compound  symmetry  system  functional  remark  result  experimental value
double perovskite La2NiRuO6  -  Sb_Ni center, 1/4 substitution  hybrid DFT (HSE06)  doubtful: the k-mesh, or the interpolation on it, may be too coarse  calculated HOMO-LUMO gap 0.051 eV  -
MnS2O6F2  P-3  -  MACE-MPA-0+D3(BJ) (machine-learned potential)  -  volume 15.8 Å³/atom  -
Ta6Cr5Mn  Immm  (001) surface, 6.5 Å film  HISS  -  magnetic moment per atom 0.98 μ_B/atom  -
Cs2BeO2(010) surface  C2/m  8.8 Å thick film  HSEsol  -  calculated minimum vertical band gap 2.996 eV  -
Hf4NbS10  C2/m  P_S center (site 3 of 5), 1/30 substitution  r2SCAN+D3(BJ)  -  a-axis length 13.31 Å; cell parameter along the b axis 3.587 Å; length of lattice vector c 13.75 Å; ⟨d⟩ from the doped site to its 3 NNs 2.506 Å; change in average atomic volume 0.748 %  -
CoSi(100) surface  Pnma  10.6 Å thick film  DFT (LDA)  -  magnetic moment per atom 0.20 μ_B/atom  -
SrMgSn(001) surface  Pnma  8.7 Å thick film  hybrid DFT (HSE06)  doubtful: it includes the strain energy of another functional's geometry  E_surf 0.71 J m⁻²  -
K5PdO2Br  P4/mmm  Cs_K center (10-fold site), 1/20 substitution  hybrid DFT (HSE06)  -  calculated max. energy gap near E_F 1.617 eV; calculated HOMO-LUMO gap 1.617 eV  -
InGa4AlSb6  P2  -  DFT (r2SCAN)  -  a-axis length 6.210 Å; cell parameter along the b axis 6.208 Å; length of lattice vector c 9.821 Å  -
IrNi(100) surface  I41/amd  5.4 Å thick film  TM  -  electron work function 5.37 eV  -
ScIn6GaN8  Pm  neutral N_i center, cell size N_atoms = 32  hybrid DFT (HSE06)  -  calculated max. energy gap near E_F 0.840 eV; calculated HOMO-LUMO gap 0.840 eV; total magnetization of the cell 1 Bohr magnetons; maximum spin magnetic moment on a single atom 0.307 Bohr magnetons  -
SnGe7SeTe7  P1  Bi substituting for Ge (site 4 of 7), 1 in 14  hybrid DFT (HSE06)  doubtful: the cell isn't fully relaxed  calculated max. energy gap near E_F 0.362 eV; calculated HOMO-LUMO gap 0.000 eV  -
HfTiPt2Se8  C2  -  rVV10  -  incompressibility 36 GPa  -
CaMo2O4  Cmcm  neutral Ca vacancy, 42-atom cell, from the pure elements  AM05  doubtful: it includes the strain energy of another functional's geometry  E_f 2.78 eV  -
KMnCl3(101) surface  P4/mbm  8.1 Å thick film  hybrid DFT (HSE06)  not the ground state  maximum spin magnetic moment on a single atom 4.539 Bohr magnetons  -
Ag2Cu3NiSn2  Pmm2  neutral Cu-on-Sn antisite (site 1 of 2), 32-atom cell  r2SCAN+rVV10  -  density of states N(E) averaged over approximately E_F ± 0.4 eV 0.367 states/eV per atom  -
W3Se2Te4  P-6m2  I_Se center, 1/8 substitution  r2SCAN+rVV10  -  energy of substitution 1.63 eV  -
HfTiSSe3  -  V substituting for Ti in a sheet, 1 in 6  hybrid DFT (HSE06)  doubtful: the moment doesn't fit the electron count, so bands are partly filled on this k-mesh  calculated max. energy gap near E_F 0.577 eV; calculated HOMO-LUMO gap 0.000 eV; total magnetization of the cell 1.568 Bohr magnetons; maximum spin magnetic moment on a single atom 1.818 Bohr magnetons  -
Be2Zn3SSe4  I-4m2  -  DFT-PBEsol  -  calculated bandgap energy 1.90 eV  -
PtAuBi6  C2/m  neutral Pt vacancy, 32-atom cell, from the pure elements  optB88-vdW  doubtful: it includes the strain energy of another functional's geometry  E_f 0.43 eV  -
fluorite-type PtSn2  -  Co_Sn center, 1/16 substitution  DFT (r2SCAN)  -  a-axis length 6.431 Å; ⟨d⟩ from the doped site to its 4 NNs 2.766 Å; change in average atomic volume -2.498 %  -
PbTi2O5  Pmmn  neutral V_Ti center, 32-atom simulation cell, with respect to the elemental phases  DFT (LDA)  doubtful: it includes the strain energy of another functional's geometry  E_f 12.69 eV  -
Ti4CuSi4(010) surface  C2/m  5.4 Å thick film  hybrid DFT (HSE06)  -  electron work function 3.99 eV  -
In3Al5P8  R3m  neutral Al_i center, 48-atom simulation cell, with respect to the elemental phases  r2SCAN+D3(BJ)  doubtful: it includes the strain energy of another functional's geometry  E_f 3.47 eV  -
Cu3AsS4  P-43m  -  DFT (LDA)  -  density of states N(E) averaged over approximately E_F ± 0.4 eV 0.365 states/eV per atom  -
rhombohedral CrCl3  -  atomically thin sheet, 2-layer-thick film  hybrid DFT (HSE06)  -  calculated bandgap energy 3.93 eV  CrCl3 (2D monolayer of edge-sharing CrCl6 octahedra, R-3): band gap = 2.68 eV (monolayer, film, 4.3 K, scanning tunnelling spectroscopy)
stannite Cu2ZnGeS4  -  Pb_Zn center, 1/4 substitution  DFT-PBEsol  -  calculated HOMO-LUMO gap 0.000 eV  -
Y2HfN3  P-3m1  -  BEEF-vdW  -  density of states N(E) averaged over approximately E_F ± 0.2 eV 0.186 states/eV per atom  -
Li8O2BrCl3  Amm2  -  DFT-PBEsol  -  volume 13.4 Å³/atom  -
Ge2STe(010) surface  P21/m  8.0 Å thick film  hybrid DFT (HSE06)  -  mean NN distance 2.485 Å; film thickness (nucleus to nucleus) 6.297 Å; shortest interatomic distance 2.313 Å  -
Hf4Co7Ge6  Im-3m  Cd substituting for Ge, 16.7% Cd  HSE12s  -  density of states N(E) averaged over approximately E_F ± 0.4 eV 0.298 states/eV per atom  -
Sc3Zr2Co2  -  (001) film, about 15 Å thick (on the ordered crystal's own axes)  LDA+SOC  -  density of states N(E) averaged over approximately E_F ± 0.2 eV 1.318 states/eV per atom  -